Cs3Sb2I9 in P-3m1 by r2SCAN+rVV10 → elongation of the equilibrium shape 1, flatness of the equilibrium shape 1.28, share of the equilibrium shape on its main form of face 40 %, mean surface energy of the equilibrium shape 0.16 J/m², formation energy of a 5 nm particle -0.972 eV per atom, sphericity of the equilibrium shape 0.90
tetragonal silver indium disulfide, (1 1 0) slab by r2SCAN+rVV10 → ionization energy 6.10 eV
Cs2SiS3 in #12 by r2SCAN+rVV10 → energy of formation -1.35 eV/atom
Sr3PtSb2 in Pnma by r2SCAN+rVV10 → density 6.19 g/cm³, energy above competing phases 14 meV/atom, cohesive energy 4.08 eV/atom
Ba2ZnSe3 in Pnma, (101) surface by r2SCAN+rVV10 → surface energy 0.61 J/m2
delta-molybdenum monocarbide, (1 0 0) slab by r2SCAN → work function 4.43 eV; vs experiment: MoC (phase not stated): work function 3.8 eV
Y2C in R-3m by LDA → energy of formation -0.33 eV/atom
Sc2InN in #194, O_i by r2SCAN → binding energy of one added O atom 4.31 eV, volume that one added O atom takes up 8.6 Å³, change of the cell's net moment with one O atom added 0.00 μB
MgBe2Se3 in #36 by DD-RSH-CAM → calculated band gap by DD-RSH-CAM 4.96 eV
Er2Co3Si5 in #15 by r2SCAN → density 7.54 g/cm³, energy above competing phases -20 meV/atom, states at Fermi level 0.37 per eV per atom
LuZnGe2 in #123 by r2SCAN → net moment 0.00 μB/atom
orthorhombic lanthanum dititanate in #36, (0 1 0) slab by band alignment in G0W0 (on r2SCAN's bands) → ionisation energy by G0W0 at the most stable face 7.67 eV, electron affinity by G0W0 2.98 eV
KCrO2 in P63/mmc by r2SCAN+rVV10 → bulk modulus 133 GPa
K2ZnTiO4 in Pca21 by a calculation of effective masses (r2SCAN on HSE06's structure, without spin-orbit coupling) → holes' distance to the next band at their edge 0.02 eV
RbCu2TaTe4 in #40, (0 1 0) slab by r2SCAN+rVV10 → ionization energy 4.13 eV
Sr2GeSe4 in P21/m by r2SCAN+rVV10 → volume 28.1 Å³/atom; vs experiment: Sr2GeSe4 (Ama2): volume 28.70 Å³/atom (diffraction)
LiCaSb in #216, H_i by the study of a defect (r2SCAN+rVV10, against HSE06's band edges) → defect's formation energy in mid-gap, under the growth that favours it 1.97 eV
Ag2TiO3 in C2/c by HSE06 → net moment 0.00 μB/atom
Mg2PN3 in #36, Ru_P by the study of a defect (r2SCAN, against HSE06's band edges) → defect's formation energy in mid-gap, under the growth that favours it 3.32 eV
ScTaRu2 in #225 by r2SCAN → surface energy of the lowest termination of the easiest face 2.25 J/m², work function of the lowest termination of the easiest face 2.39 eV
TaCuGe2 in P4/nmm, (112) surface, slab: large by r2SCAN → adsorption energy of Cl by r2SCAN -1.76 eV
C15 CaPt2 in Fd-3m, (100) surface by r2SCAN → surface energy 1.38 J/m2
Ti6CN2 in #12, (0 0 1) slab by r2SCAN → adsorption energy of whole NH3 in r2SCAN -1.18 eV
Pt6Si5 in #11 by r2SCAN+rVV10 → net moment 0.00 μB/atom